Simulation summary

Q: What does HSE06 give for Y3Zn2Si4 in C2/m, #12?
A: The calculated bandgap energy is 0.00 eV.

Q: What does HSE06 give for the Ti5In (010) surface in Cmmm, #65 (12.5 Å film)?
A: The calculated bandgap energy is 0.00 eV.

Task: estimate the HSE06+D3(BJ) result for a nanosheet of AlPSe3 in R3, #146 (2 layers).
Answer: calculated bandgap energy 0.90 eV

Task: estimate the LDA result for BaSnS3 in Pnma.
Answer: calculated bandgap energy 0.79 eV

Q: What does HISS+SOC give for Pb2SSe in I4_1/amd, #141?
A: The calculated bandgap energy is 0.37 eV.
As measured, PbS0.5Se0.5 (alloy, Fm-3m) has a band gap of 0.33 eV (300 K).

Q: What does LDA give for the (100) surface of BaPd2Ag4 in I4/mmm (3.5 Å film)?
A: The calculated bandgap energy is 0.00 eV.

Q: What does PBEsol give for the (10-10) face of Cs3AuO (caesium auride oxide) in P6_3/mmc, #194 (13.4 Å film)?
A: The calculated bandgap energy is 1.61 eV.

Task: estimate the SG4 result for the Ni4ZnAl3 (110) surface in P4/mmm, #123 (4.0 Å film).
Answer: calculated bandgap energy 0.00 eV

Q: What does HSE06 give for the V2GeO6 (100) surface in C2/m, #12 (20.6 Å film)?
A: The calculated bandgap energy is 0.00 eV.

Task: estimate the HSE12 result for Mg2NiGa3 in Cmcm, #63.
Answer: calculated bandgap energy 0.00 eV

Task: estimate the PBEsol result for the Hf2RhAu3 (110) surface in P4mm, #99 (7.4 Å film).
Answer: calculated bandgap energy 0.00 eV

Task: estimate the evGW0@r2SCAN result for Pd2SnPbF12 in R-3m.
Answer: calculated bandgap energy 4.54 eV

Q: What does HSEsol give for a slab model of the (110) surface of TiNiCuAl (about 8 Å thick)?
A: The calculated bandgap energy is 0.00 eV.

Q: What does mBJ give for WSe3O12 in R-3, #148?
A: The calculated bandgap energy is 2.21 eV.

Task: estimate the r²SCAN result for a nanosheet of Hf3ZrTiSe10 in Cm, #8 (2 layers).
Answer: calculated bandgap energy 0.40 eV

Task: estimate the HSE06 result for the BaCuAs (110) surface in I4_1md, #109 (7.8 Å film).
Answer: calculated bandgap energy 1.04 eV

Q: What does HISS give for a slab model of the (100) surface of YIr2P2 (about 8 Å thick (on the ordered crystal's own axes), with Co for the outermost Ir)?
A: The calculated bandgap energy is 0.00 eV.

Task: estimate the HSE06 result for CoNi in Pnma, #62.
Answer: calculated bandgap energy 0.00 eV

Task: estimate the r²SCAN result for the Pt5In2 (110) surface in Cccm, #66 (11.9 Å film).
Answer: calculated bandgap energy 0.00 eV

Q: What does PBEsol+DMFT give for Ru4FeIr4 in I4/mmm, #139?
A: The calculated bandgap energy is 0.00 eV.

Q: What does HSE06 give for a (001) film of CaSn2Te3 (about 13 Å thick ({110} on the underlying cubic axes), with Se for the outermost Te)?
A: The calculated bandgap energy is 1.13 eV.

Q: What does HSE12s give for RuCu4Ni4 in I4/mmm?
A: The calculated bandgap energy is 0.00 eV.

Q: What does PBE0 give for LaYO3 in P-6m2?
A: The calculated bandgap energy is 3.90 eV.

Q: What does HSE06 give for Zr3Mn2Au in P4/mmm, #123?
A: The calculated bandgap energy is 0.00 eV.